First-principles data

With PBEsol, we obtain for BaPbZr2O6 [Pmm2] an electron effective mass of 0.67 m0.

With LDA, we obtain for tetragonal NbO₂ [I4₁/amd, No. 141] (-1% biaxial strain in the (110) plane) a cell volume per atom of 11 Å3/atom. Measurements on unstrained NbO2 (I41/a) find a volume of 11.59 Å³/atom (diffraction).

With PBEsol, we obtain for monoclinic In₆P₃AsSb₂ [Pm, No. 6] an average distance from the In site to its 4 nearest neighbors of 2.656 Å.

Calculations on Ru4RhCo3 [Pmm2] (+1% biaxial strain in the (001) plane) with SevenNet-l3i5 (machine-learned potential) yield a ΔE vs. the undeformed cell of 2.465 meV atom⁻¹ and a mean in-plane stress (negative in compression) of 3.050 GPa.

With PBE, we obtain for orthorhombic WPBi [Pmn2₁, No. 31] a formation energy per atom of 0.3 eV per atom.

With PET-OMat-S (machine-learned potential), we obtain for orthorhombic ordered In₀.₅Al₀.₅As₀.₅Sb₀.₅ [Pmm2, No. 25] a formation energy per atom of -0.2 eV per atom.

Calculations on MgZnSi2N4 [P21] (-1.5% uniaxial strain along [001]) with PBE yield an a of 5.317 Å, a b-axis length of 5.075 Å, a c-axis lattice parameter of 6.301 Å, a D_calc of 3.943 g cm⁻³, an average nearest-neighbor distance ⟨dNN⟩ of 1.827 Å and a minimum distance from Si to its nearest neighbors of 1.738 Å.

Calculations on cubic AgAlGe [F4̄3m, No. 216] with LDA yield a minimum optical phonon frequency ω_min at the Γ point (imaginary modes negative) of 118.0 cm^-1.